In the lab, SnSe (Fm-3m) shows a volume of 27.27 Å³/atom (diffraction). SnSe (tin monoselenide) in No. 11 was studied in rVV10, where its mean atomic volume equals 28.5 Å3/atom. Within SevenNet-l3i5 (machine-learned potential), MnRuPtGa in R3m is found to have a mean atomic volume of 14.4 Å3/atom. Rh₄Sb₄SeS₃ in No. 146 (under biaxial strain of -1.5% in the (0001) plane) was studied in PBEsol, where its mean atomic volume equals 18.1 Å3/atom. Within PBEsol, WAs in No. 194 is found to have a mean atomic volume of 15.6 Å3/atom. Within SevenNet-l3i5 (machine-learned potential), MnNi₆Zn in No. 123 is found to have a mean atomic volume of 11.2 Å3/atom. Ti₂CrIr₂CuGa₂ in No. 42 was studied in r2SCAN, where its mean atomic volume equals 14.0 Å3/atom. Zn₂Cd₄Se₃Te₃ in No. 8 was studied in PBEsol, where its mean atomic volume equals 29.0 Å3/atom. Within r2SCAN+rVV10, TaCoRuAl₅ in No. 25 is found to have a mean atomic volume of 14.1 Å3/atom. Experiment gives unstrained C6H16CoN10O8 (P-1) a volume of 8.76 Å³/atom (193 K, diffraction). C6H16CoN10O8 in P-1 (+3.6% biaxial strain in the (001) plane) was studied in PET-OMat-S+D3(BJ) (machine-learned potential), where its mean atomic volume equals 9.1 Å3/atom. YRu₄Si₆ in No. 121 (uniaxial [110] strain of -3%) was studied in MACE-MPA-0 (machine-learned potential), where its mean atomic volume equals 16.4 Å3/atom. Ce₃GeN in No. 221 was studied in PBEsol, where its mean atomic volume equals 21.2 Å3/atom. Ir₂Ni₄In₂C in No. 123 was studied in r2SCAN, where its mean atomic volume equals 12.9 Å3/atom. CaNS₃ in No. 148 was studied in r2SCAN+D3(BJ), where its mean atomic volume equals 19.3 Å3/atom. Within HSE06, Ag₅Zn₂ in No. 139 is found to have a mean atomic volume of 16.8 Å3/atom. Within HSE12s+SOC, La₂Ru₂GaSi in No. 99 is found to have a mean atomic volume of 22.3 Å3/atom. In experiments on unstrained HfRu (Pm-3m), the volume is 16.77 Å³/atom (diffraction). Within PET-MAD-S 1.6 (machine-learned potential), B2 HfRu in No. 221 (uniaxial [111] strain of +3%) is found to have a mean atomic volume of 17.2 Å3/atom. Hf₂VSe₄Te₂ in No. 12 was studied in r2SCAN+D3(BJ), where its mean atomic volume equals 25.2 Å3/atom. Within PET-MAD-S 1.6 (machine-learned potential), CaY₂Au₂AgIn₃ in No. 44 is found to have a mean atomic volume of 23.1 Å3/atom. Measurements on Mn (I-43m) at ambient pressure find a volume of 12.20 Å³/atom (diffraction). Mn (manganese) in No. 194 (at 10 GPa, starting from the P63/mmc structure) was studied in CHGNet 0.3.0 (machine-learned potential), where its mean atomic volume equals 10.2 Å3/atom. Within PET-OMat-S (machine-learned potential), Mn₄Hg₂S₅Se in No. 156 is found to have a mean atomic volume of 24.5 Å3/atom. TiSnTe₄ in No. 36 was studied in rev-vdW-DF2, where its mean atomic volume equals 29.9 Å3/atom. W₂Mo₂CrN₅ in No. 156 (uniaxial [0001] strain of -0.75%) was studied in PET-OMat-S (machine-learned potential), where its mean atomic volume equals 9.9 Å3/atom. PtAuSe₂ in No. 10 was studied in r2SCAN, where its mean atomic volume equals 22.4 Å3/atom. In experiments on unstrained C3H5N9 (P-1), the volume is 9.92 Å³/atom (150 K, diffraction). C₃H₅N₉ in No. 2 (under biaxial strain of +3% in the (001) plane) was studied in r2SCAN+D3(BJ)-ATM, where its mean atomic volume equals 10.0 Å3/atom. Within PET-MAD-S 1.6 (machine-learned potential), InCuAl2O4 in P-6m2 (-1.5% uniaxial strain along [11-20]) is found to have a mean atomic volume of 10.8 Å3/atom. TaIrNi₂ in No. 123 was studied in PBEsol, where its mean atomic volume equals 12.9 Å3/atom. When TaCo3 (R-3m) is measured, the volume is 12.21 Å³/atom (diffraction). TaCo3 in R-3m was studied in SevenNet-l3i5 (machine-learned potential), where its mean atomic volume equals 12.0 Å3/atom. Within r2SCAN+rVV10, Mo4SeTe7 in P3m1 is found to have a mean atomic volume of 25.1 Å3/atom. Experimentally, C3H2F6O4S2 (P21) at ambient pressure has a volume of 13.13 Å³/atom (294 K, diffraction). C₃H₂F₆O₄S₂ in No. 4 (at p = 4 GPa) was studied in rVV10, where its mean atomic volume equals 10.4 Å3/atom. BaSrFe₂O₆ in No. 123 was studied in PET-OMat-S (machine-learned potential), where its mean atomic volume equals 12.5 Å3/atom. Sb₇GaP₂As₆ in No. 25 was studied in r2SCAN, where its mean atomic volume equals 28.8 Å3/atom. Within EAM (force field), ordered W₁.₅Mo₁.₅Pt in No. 115 (under biaxial strain of -1.2% in the (001) plane) is found to have a mean atomic volume of 16.8 Å3/atom.